Simulation summary

[PET-OMAD-S (machine-learned potential)] Hf₂B in R3̄m: volume per atom = 15.9 A^3/atom
[MACE-MPA-0 (machine-learned potential)] NaLi2Se2S7 in Imm2 (remark: doubtful: it relaxed to a cell whose proportions differ from the given one's by over 8%): volume per atom = 25.0 A^3/atom
[PBEsol] MgZn₆S₆Se in R3m: volume per atom = 20.1 A^3/atom
[LDA] Al₄InP₃As₂ in I4̄m2: volume per atom = 21.8 A^3/atom
[PBEsol] SnCd₄Te₅ in I4/mmm: volume per atom = 27.7 A^3/atom
[r²SCAN+rVV10] tungstenite (tungsten disulfide) in P6₃/mmc, ε_[112̄0] = +1.5%, uniaxial: volume per atom = 18.2 A^3/atom; vs experiment: unstrained WS2 (P63/mmc): volume 17.68 Å³/atom (diffraction)
[PBEsol] MoAs in P63/mmc: volume per atom = 15.8 A^3/atom
[HSE06] Na₂RbF₃ in Immm: volume per atom = 16.5 A^3/atom
[PBEsol] Al₂Ga₂PAs₃ in P3m1: volume per atom = 22.1 A^3/atom
[optB88-vdW] BaSrLaCa3 in I4/mmm: volume per atom = 42.4 A^3/atom
[LDA] Hf3TaC4 in Cmmm: volume per atom = 11.7 A^3/atom
[MACE-MPA-0 (machine-learned potential)] GaAlZn₃CdNa₂O₈ in P1: volume per atom = 13.2 A^3/atom